Calculated properties

Calculations on C10H15N3S8 [P1] with SevenNet-0+D3(BJ) (machine-learned potential) yield a lowest zone-centre optic mode frequency (negative when imaginary) of 48.31 cm^-1.
Calculations on Zn3HgS3Se [Amm2] with PBEsol+U yield a hole effective mass (harmonic mean over directions) of 0.284 m_e.
With PBEsol, we obtain for SrAuAs [P-6m2] (P = 1 GPa) a volume of 24 Å³/atom.
Calculations on LaLiTiO4 [P4/nmm] (P = 9 GPa) with r²SCAN yield a volume of 12 Å³/atom. Experimentally, LaLiTiO4 (P4/nmm) at ambient pressure has a volume of 12.28 Å³/atom (diffraction).
With HSE06@PBE, we obtain for CaZnO2 [Pmmn] (+1.2% (001) biaxial strain) a calculated bandgap of 4.1 eV.
Calculations on Cd3Zn2S5 [I-4m2] with r²SCAN yield a volume of 23 Å³/atom.
Calculations on hcp Mg [P63/mmc] with TPSS yield a volume of 23 Å³/atom. When it is measured, the volume is 23.79 Å³/atom (diffraction).
With LDA, we obtain for Mg6MnO8 [Fm-3m] (uniaxial strain ε = +0.5% along [001]) a maximum site-projected spin moment of 2.655 μB.
With LDA, we obtain for Mn5Ga [Cmmm] (+1% biaxial strain in the (001) plane) a net magnetization of 0.5 μ_B/atom.
Calculations on NdS3 [Cmcm] with rev-vdW-DF2 yield a volume of 20 Å³/atom.
Calculations on Hf2Zr2SSe7 [P3m1] with HSE06 yield a calculated bandgap of 0.9 eV.
With LDA, we obtain for YIr3Si2 [P6/mmm] (remark: without LO-TO splitting) a highest-frequency Γ mode without LO–TO splitting of 483 cm^-1.
With HSE06@PBE, we obtain for LaCN2Cl [P21/m] (-1.2% biaxial strain in the (001) plane) a calculated bandgap of 5.2 eV.
Calculations on strontium hexafluorotitanate [Fm-3m] with HSE06 yield a calculated bandgap of 7.1 eV.
With PBEsol, we obtain for Ni3Cu [Pmmn] a net magnetization of 0.4 μ_B/atom.
Calculations on Br3F [Cmc21] (at 6 GPa) with GLLB-SC yield a CBM effective mass of 0.47 m_e.
Calculations on SnSi5N8 [I-4] with GFN1-xTB (tight binding) yield a VRH shear modulus G of 73.16 GPa, an aggregate Young's modulus Y (VRH) of 193.5 GPa, an elastic stiffness constant C11 of 253.7 GPa, an elastic stiffness constant C12 of 157.8 GPa and an elastic stiffness constant C13 of 143.5 GPa.
With r²SCAN, we obtain for Zr2Pt6B [Fm-3m] (using the V2Pt6B cell parameters) an average nearest-neighbor distance ⟨dNN⟩ of 2.265 angstrom and a mean bond length between the Zr site and its 12 nearest neighbours of 2.855 angstrom.
With PBEsol, we obtain for BaCr2O4 [Imma] (remark: not the ground state) a calculated min. direct gap of 1.330 eV.
Calculations on Mn3Sn [Pm-3n] with HSE12 (remark: not the ground state) yield a calculated bandgap of 0.0 eV. In experiments on Mn3Sn (P63/mmc), the band gap is 0 eV (a metal, no gap).
Calculations on GdLiS2 [R-3m] (using the GdInS2 cell parameters) with PBEsol yield an average nearest-neighbor distance ⟨dNN⟩ of 2.868 angstrom and a mean bond length between the Li site and its 6 nearest neighbours of 3.087 angstrom.
With ωB97X, we obtain for RbCdSbCl6 [P312] (-1.2% (0001) biaxial strain) a calculated min. direct gap of 8.852 eV.
With HSE06, we obtain for B2 iron monosilicide (uniaxial strain ε = -0.5% along [001]) a D(E) averaged from about 0.2 eV below to about 0.2 eV above EF of 0.046 states/eV per atom, a strain energy of 0.413 meV atom⁻¹ and a uniaxial stress (tension positive) of -2.680 GPa.
Calculations on SrLa2Pd9 [R-3m] (P = 12 GPa) with PET-MAD-S 1.6 (machine-learned potential) yield a volume of 18 Å³/atom.